Computed values

Experimentally, Co (P63/mmc) has an ordered moment of 1.71 μB (powder, for Co). Within revTPSS, hcp cobalt metal is found to have a density of states N(E) averaged over approximately E<sub>F</sub> ± 0.2 eV of 0.824 states/eV per atom, an average band velocity magnitude at E<sub>F</sub> of 3.835 10⁵ m/s, a DOS spin polarization near E<sub>F</sub> of -65.14 % and a largest atomic spin magnetic moment of 1.599 μ_B.
Experiment gives unstrained Cs2PbCl6 (Fm-3m) a volume of 31.39 Å³/atom (diffraction). vacancy-ordered double perovskite caesium hexachloroplumbate(IV) (uniaxial strain ε = +1.5% along [111]) was studied in RPBE, where its mean atomic volume equals 36.6 Å3/atom.
W<sub>2</sub>MoReS<sub>8</sub> (tungsten molybdenum rhenium sulfide) (Pmm2) was studied in PBE+D3(BJ), where its a-axis length equals 3.144 Å, its b-axis length equals 12.07 Å, its c-axis lattice parameter equals 5.453 Å, its ρ equals 7.272 g/cm^3, its nearest-neighbor distance averaged over all atoms equals 2.396 Å and its minimum first-shell coordination distance d<sub>min</sub> of S equals 2.375 Å.
Ni4SiGe3 (Pm) (-1% uniaxial strain along [001]) was studied in PBEsol, where its a-axis length equals 5.282 Å, its b-axis length equals 3.431 Å, its c-axis lattice parameter equals 5.637 Å, its ρ equals 7.815 g/cm^3, its nearest-neighbor distance averaged over all atoms equals 2.309 Å and its minimum first-shell coordination distance d<sub>min</sub> of Si equals 2.260 Å.